Computed values

Compound  Symmetry  Case  Method  Remark  Result  measured
CCdN2  R-3m, no. 166  -0.5% biaxial strain in the (0001) plane  GW (G0W0@HSE06)  -  theoretical minimum direct band gap 4.285 eV  -
As2CsKMg2  P4mm, no. 99  -  DFT (PBEsol)  -  lowest ω_opt(Γ) (< 0 if imaginary) 67.77 1/cm  -
ordered Sr0.25Ca0.75O  Pm-3m, no. 221  +1% biaxial strain in the (001) plane  vdW-DF-C09  -  E_strain 2.119 meV/atom; average in-plane stress (tensile positive) 2.302 GPa  -
Ba3Cl2N4Sr  P1, no. 1  -  DFT (PBEsol)  -  lowest ω_opt(Γ) (< 0 if imaginary) 68.71 1/cm  -
ordered In0.5Ga0.5As  Cm, no. 8  -  HISS  -  cell volume per atom 25.1 A^3/atom  -
Mg2PbZnSe4  I-42m  -  HSE06 hybrid DFT  -  crystallographic density Dx 4.661 g/cm³; mean nearest-neighbor separation 2.568 Å; cell length a 6.222 Å; lattice parameter c 11.73 Å; avg. NN distance at the Pb site (4 neighbors) 2.940 Å  -
Mn3Co4Ge  I4/mmm  -  PBEsol+DMFT  -  highest long-lived on-site d-electron moment in the paramagnetic (PM) phase 3.364 Bohr magnetons; largest instantaneous d-electron local moment 3.554 Bohr magnetons  -
CGe3HfSi2Sn  Cm, no. 8  -  DFT-LDA  -  DOS within ~0.2 eV of EF 0.171 states/eV per atom  -
Ga3InP2Sb2  P-4m2, no. 115  -2% biaxial strain in the (001) plane  HSE06 hybrid DFT  -  lowest ω_opt(Γ) (< 0 if imaginary) 51.75 1/cm  -
Bi2Br9Cs3  P-3m1, no. 164  -3% biaxial strain in the (0001) plane  r2SCAN meta-GGA  -  theoretical minimum direct band gap 2.970 eV  unstrained Bi2Br9Cs3 (P-3m1): band gap = 2.5 eV
GaAl2BN4  I-4  -3% biaxial strain in the (001) plane  DFT (PBEsol)  -  cell volume per atom 9.1 A^3/atom  -
GaBAs2  R3m  +1% biaxial strain in the (10-10) plane, other dimensions held  mBEEF  -  theoretical VBM–CBM gap 0.70 eV  -
AgAl3Ti2  Cmmm, no. 65  +1.5% biaxial strain in the (010) plane  EAM (force field)  doubtful: it relaxed to a cell whose proportions differ from the given one's by over 8%  E_strain 0.972 meV/atom; average in-plane stress (tensile positive) 0.560 GPa  -
La2NiSn3  Pmm2, no. 25  on the lattice of La2NiGe3  HSEsol  -  theoretical VBM–CBM gap 0.00 eV  -
NSc2  P63mc, no. 186  +2.4% biaxial strain in the (11-20) plane  r2SCAN meta-GGA  -  cell length a 3.276 Å; lattice parameter c 10.95 Å; crystallographic density Dx 3.448 g/cm³; mean nearest-neighbor separation 2.219 Å; minimum first-shell distance around N 2.207 Å; maximum distance from N to its first-shell neighbors 2.293 Å  -
Ge2IrNi2Pt  P4mm, no. 99  -  DFT (PBEsol)  -  lowest ω_opt(Γ) (< 0 if imaginary) 76.25 1/cm; phonon contribution to the basal-plane electrical resistivity at 300 K 39.25 micro-ohm cm; phonon resistivity ρph parallel to c at T = 300 K 31.09 micro-ohm cm; λe-ph 0.329; electron MFP at 300 K 4.712 nm  -
Ba2CoAgC  P4/mmm  -  MACE-MPA-0 (machine-learned potential)  -  cell volume per atom 25.6 A^3/atom  -
Ga2Al3P4As  Imm2  -  DFT (PBEsol)  -  lowest ω_opt(Γ) (< 0 if imaginary) 74.45 1/cm; average high-frequency dielectric constant 9.443; mean long-wavelength refractive index 3.073  -
Ca2S2Se  C2/m, no. 12  -  rMGGAC  -  mh* (harmonic average over directions) 0.640 mₑ  -
Fe3P2Ti2  R3m, no. 160  -  r2SCAN meta-GGA  doubtful: two programs disagree under PBEsol  CBM effective mass 2.92 mₑ  -
GeN4Y2Zn  I-4, no. 82  -  PET-OMAD-S (machine-learned potential)  -  Voigt–Reuss–Hill shear modulus 24.64 GPa; modulus of elasticity (Hill average) 69.71 GPa; stiffness matrix element C11 163.6 GPa; stiffness matrix element C12 125.3 GPa; stiffness matrix element C13 125.4 GPa; stiffness matrix element C33 150.2 GPa  -
YRuAl  P-6m2  -  BEEF-vdW  -  DOS within ~0.2 eV of EF 0.676 states/eV per atom; average Fermi velocity 4.621 10⁵ m/s  -
AsO6PSc2  R3m, no. 160  -  DFT-LDA  -  CBM effective mass 1.87 mₑ  -
Ca2O8Pb3  C2/m, no. 12  -  HISS  -  theoretical minimum direct band gap 3.271 eV  -
ordered Si0.5Ge0.375Sn0.125  Cm, no. 8  -2% biaxial strain in the (001) plane  HSE06 hybrid DFT  doubtful  theoretical minimum direct band gap 0.819 eV  -
Cl6CsNa2Rh  R-3, no. 148  on the lattice of CsAg2RhCl6  revTPSS  -  theoretical minimum direct band gap 2.201 eV  -
CaCl2-type O2Pt  -  -4.5% uniaxial strain along [001], other dimensions held  HSE06 hybrid DFT  -  mean nearest-neighbor separation 1.968 Å; minimum first-shell distance around O 1.968 Å; maximum distance from O to its first-shell neighbors 1.974 Å  -
Bi2NaRbSe4  C2, no. 5  -  DFT (PBEsol)  -  theoretical VBM–CBM gap 1.06 eV  -
wurtzite InAs  P63mc  +0.8% uniaxial strain along [0001]  LAK  -  cell volume per atom 30.2 A^3/atom  unstrained InAs (F-43m): volume = 27.79 Å³/atom (diffraction)
Li2InCl3  Immm  -  r2SCAN meta-GGA  -  cell volume per atom 22.3 A^3/atom  -
CuGeP2  I-42d, no. 122  -  r2SCAN meta-GGA  -  phonon contribution to the basal-plane electrical resistivity at 300 K 33.45 micro-ohm cm; phonon resistivity ρph parallel to c at T = 300 K 27.70 micro-ohm cm; λe-ph 0.569; electron MFP at 300 K 5.385 nm  -
CaPd2GeAs  Fmm2  -  DFT (PBEsol)  -  DOS within ~0.4 eV of EF 0.465 states/eV per atom; maximum phonon frequency at Γ (simulation cell) 240.4 1/cm  -